In the lab, NbPt2 (Immm) shows a volume of 15.60 Å³/atom (diffraction). When NbPt2 (I4/mmm) is calculated with PBEsol, the V/N is 15.9 A^3/atom.
We ran HSE06 on a thin (100)-oriented layer of YAl3O6 (about 10 Å thick (on the ordered crystal's own axes)) and found that its ionisation energy is 6.04 eV.
We ran r2SCAN on orthorhombic Ti2MoAl3 (Cmmm, No. 65) and found that its V/N is 15.6 A^3/atom.
We ran PBEsol on a neutral P vacancy in Ba2Ca2PBiO (I4mm) (35-atom cell, from the pure elements) and found that its E_f is 3.36 eV.
We ran PBEsol+D3(BJ) on the (001) surface plane of monoclinic SrCuBiS3 (P2_1/m, No. 11) (8.4 Å film) and found that its calculated minimum vertical band gap is 1.497 eV.
When Ti5Ge (Cmmm) is calculated with PBEsol, the DOS near E_F (about ±0.2 eV) is 1.143 states/eV per atom.
When Ga at the Fe position in triclinic Cs4FeO3 (P-1, No. 2) (1 in 4) is calculated with HSE06, the unit-cell parameter a is 7.073 Å, the unit-cell edge length b is 7.194 Å, the length of lattice vector c is 10.17 Å, the doped-site bond distance d_avg, averaged over the 3 nearest neighbours is 1.850 Å and the relative change in mean atomic volume is 1.268 %.
We ran r2SCAN on Ti at the Mg position (site 2 of 2) in beta-magnesium molybdate (1 in 4) and found that its photon energy at which the absorption coefficient reaches 10 μm⁻¹ is 0.664 eV, its R at 589 nm is 9.560 %, its n(589 nm) is 1.888, its extinction coefficient at 589 nm is 0.098, its n(193 nm) is 1.914 and its extinction coefficient at 193 nm is 0.909.